Calculations on ThNAt (P4/nmm) with MS0 yield a calculated band gap of 2.8 eV. Calculations on the (010) surface of Ba2BiSbO6 (C2/m) (6.0 Å film) with hybrid DFT (HSE06) yield a calculated minimum direct band gap of 3.786 eV. With DFT (r2SCAN), we obtain for P substituting for S (site 4 of 4) in a sheet of Hf3TiS4Se4 (1 in 12) a lattice parameter along the a axis of 3.656 Å, a cell length b of 12.61 Å, a z_max − z_min of the atomic positions of 3.212 Å, a mean dopant–neighbour distance over the 3 closest atoms of 2.524 Å and a change in the in-plane area per atom of -0.730 %. Calculations on a neutral Hf vacancy defect in HfRhNi₂ (P4/mmm, #123) (32-atom cell, from the pure elements) with optPBE-vdW (remark: doubtful: it includes the strain energy of another functional's geometry) yield an energy of formation of 4.7 eV. With DFT (r2SCAN), we obtain for the neutral Sc self-interstitial in Cs₂RbScAt₆ (Fm3̄m, #225) (30-atom cell) a maximum host-atom displacement of 0.992 Å. Calculations on Ge substituting for Pd in PdSe2 (Pa-3) (1 in 8) with hybrid DFT (HSE06) yield a density of electronic states g(E) within roughly 0.4 eV on either side of the Fermi level of 0.437 states/eV per atom. With r2SCAN+D3(BJ), we obtain for a Bi substitutional on S (site 5 of 7) in Ta₂W₂S₇Te (P3m1, #156) (1 in 21) a ΔE_sub of 2.5 eV. With DFT-PBEsol, we obtain for a neutral Rh vacancy in RhPd2In4 (I4/mmm) (28-atom cell) a density of electronic states g(E) within roughly 0.4 eV on either side of the Fermi level of 0.443 states/eV per atom. Calculations on a neutral S vacancy defect (site 4 of 4) in Cd₄ZnS₄Te (Imm2, #44) (30-atom cell) with HISS yield a calculated largest E_g near the Fermi energy of 1.426 eV and a calculated energy gap between occupied and unoccupied states of 1.426 eV. With r2SCAN+D3(BJ), we obtain for InSbSTe2 (P1) a lattice parameter along the a axis of 4.128 Å, a cell length b of 7.083 Å and a unit cell dimension c of 10.20 Å. Calculations on a Cd substitutional on Al (next to 3 As and 1 P) in Al₂BPAs₂ (P3m1, #156) (1 in 8) with mBEEF yield a calculated largest E_g near the Fermi energy of 0.371 eV and a calculated energy gap between occupied and unoccupied states of 0.000 eV. Calculations on the (010) surface of Si2GeN4 (P21/m) (5.9 Å film) with hybrid DFT (HSE06) yield a calculated band gap of 2.9 eV. Experiment gives ZnSnF6 (R-3) a volume of 13.55 Å³/atom (diffraction). With DFT (r2SCAN), we obtain for zinc hexafluorostannate (ZnSnF₆) (R3̄, #148) a V/N of 13 Å³ per atom. Calculations on La3Rh2PtSn3 (P-62m) with DFT (r2SCAN) yield a lattice parameter along the a axis of 7.584 Å, a unit cell dimension c of 4.205 Å, a mass per unit volume of 9.305 g/cm^3, a mean nearest-neighbour distance of 2.935 Å and a minimum atomic pair distance r_min of 2.831 Å. With DFT (r2SCAN), we obtain for a neutral Zn vacancy defect in IrZnGa₄ (I4/mcm, #140) (24-atom cell) a mean outward relaxation of the nearest neighbours around the defect of -0.129 Å and a maximum host-atom displacement of 0.218 Å. Calculations on the V₅GaAl₂(100) surface (I4/mmm, #139) (5.5 Å film) with HISS yield a calculated band gap of 0.0 eV. Calculations on a Br substitutional on Se (site 6 of 7) in Sn₃GeSSe₇ (P3m1, #156) (1 in 21) with GAM (remark: doubtful: it includes the strain energy of another functional's geometry) yield a ΔE_sub of -0.5 eV. Calculations on a S substitutional on O (site 5 of 7) in Ba₂Ti₁₃O₂₂ (Cmce, #64) (1 in 44) with DFT (r2SCAN) yield a ΔE_sub of 4.4 eV. Calculations on GaGe₃C₃N (Pm, #6) with PET-OMAD-S (machine-learned potential) yield a formation energy per atom of 0.2 eV per atom. Calculations on Ca₂Y₄Ag₃ (Amm2, #38) with WC (remark: doubtful: it includes the strain energy of another functional's geometry) yield an excess enthalpy over a mechanical mixture of P6̄2m Ca₂Ag and P6̄2m Y₂Ag of 62.15 meV atom⁻¹. Calculations on neutral Zr on the Y site in Y₂Zr₂N₃ (P1̄, #2) (35-atom cell) with DFT-PBEsol yield a density of electronic states g(E) within roughly 0.4 eV on either side of the Fermi level of 0.376 states/eV per atom. With DFT (r2SCAN), we obtain for Sn substituting for Pb (7-fold site) in Pb2STe (R3m) (1 in 14) a calculated largest E_g near the Fermi energy of 1.198 eV and a calculated energy gap between occupied and unoccupied states of 1.198 eV. With hybrid DFT (HSE06), we obtain for the Mg₃Zn₃S₅Se(010) surface (Cm, #8) (11.8 Å film) a calculated minimum direct band gap of 3.705 eV. Calculations on a neutral W vacancy defect (next to 4 S and 2 Se) in WSSe (Pmma, #51) (24-atom cell) with r2SCAN+D3(BJ) yield a mean outward relaxation of the nearest neighbours around the defect of 0.020 Å and a maximum host-atom displacement of 0.122 Å. Calculations on the TiTa₂Ru₄Al(112̄0) surface (R3̄m, #166) (8.7 Å film) with DFT-PBEsol yield a surface energy per unit area of 2.7 J/m2. With DFT-PBEsol, we obtain for La₃Au₃AsP₂H₃ (R3, #146) a V/N of 17 Å³ per atom. With HISS, we obtain for the (010) surface of Ag5Sn (C2/m) (8.8 Å film) a calculated band gap of 0.0 eV. With DFT (r2SCAN), we obtain for the Ru₂Co₃(100) surface (C2/m, #12) (3.6 Å film) a work function of 4.5 eV. With DFT (r2SCAN), we obtain for Hf₂ScPt₂Ag₃ (Amm2, #38) a compression modulus of 127 GPa. With hybrid DFT (HSE06), we obtain for the Fe₂CoPt₃(001) surface (P2/m, #10) (13.0 Å film) (remark: doubtful: it includes the strain energy of another functional's geometry) a surface energy per unit area of 1.7 J/m2. Calculations on an atomically thin sheet of CoSeBr (Pmmn, #59) (2 layers) with r2SCAN+rVV10 yield a density of electronic states g(E) within roughly 0.2 eV on either side of the Fermi level of 0.225 states/eV per atom and a largest local magnetic moment (spin contribution) of 0.202 μ_B. Calculations on a sheet of AlAsSiS (P3m1) (2 layers) with r2SCAN+D3(BJ) (remark: doubtful) yield an ionization potential of 6.0 eV.